At the r2SCANh level, rhombohedral elemental antimony [R-3m, No. 166] shows an elastic constant C33 of 31.0 GPa, an elastic constant C44 of 31.1 GPa and an elastic constant C66 of 36.1 GPa. Experimentally, it has a C33 of 44.9 GPa (α-As type), a C44 of 39.3 GPa (single crystal, 295 K) and a C66 of 34.2 GPa (single crystal, 298 K).
According to DFT (r2SCAN), B20 CoSi [P213] has an elastic constant C33 of 418 GPa, an elastic constant C44 of 135 GPa and an elastic constant C66 of 135 GPa. Experimentally, CoSi (P213) has a C44 of 115.9 GPa (single crystal, 300 K).
At the HSEsol level, monoclinic calcium titanosilicate [C2/c, No. 15] shows an elastic constant C33 of 268 GPa, an elastic constant C44 of 57.1 GPa and an elastic constant C66 of 75.8 GPa.
According to DFT (r2SCAN), Ta2AlC MAX phase [P63/mmc] has an elastic constant C33 of 350 GPa, an elastic constant C44 of 162 GPa and an elastic constant C66 of 112 GPa.